HSE06 run on BaIrF6 (R-3m) finished: calculated bandgap = 2.15 eV
r2SCAN run on MgZr5Rh6 (Immm) finished: calculated bandgap = 0.00 eV
r2SCAN run on Rh2Hf (Pnma) finished: calculated bandgap = 0.00 eV
r2SCAN run on Ru6SiP3 (P21/m) finished: calculated bandgap = 0.00 eV
HSE06 run on TiSe2 (Fd-3m) finished: calculated bandgap = 0.00 eV; vs lab value: TiSe2 (1T, normal (undistorted) phase, P-3m1): band gap = 0.08 eV (single crystal, ARPES)
HSE06 run on BiLaTe (Pnma) finished: calculated bandgap = 0.44 eV
HSE06 run on IrRh5S8 (F-43m) finished: calculated bandgap = 0.00 eV
HSE06 run on Ni2AgI6 (P-31m) finished: calculated bandgap = 0.00 eV
HSE06 run on Cu6TlO8Cl (Fm-3m) finished: calculated bandgap = 0.00 eV
HSE06 run on MgPbKCl6 (P-31c) finished: calculated bandgap = 0.85 eV
HSE06 run on SnZnBaF6 (P3) finished: calculated bandgap = 5.44 eV
GW (G₀W₀@r²SCAN) run on Bi2SrB4O10 (P-1) finished: calculated bandgap = 5.79 eV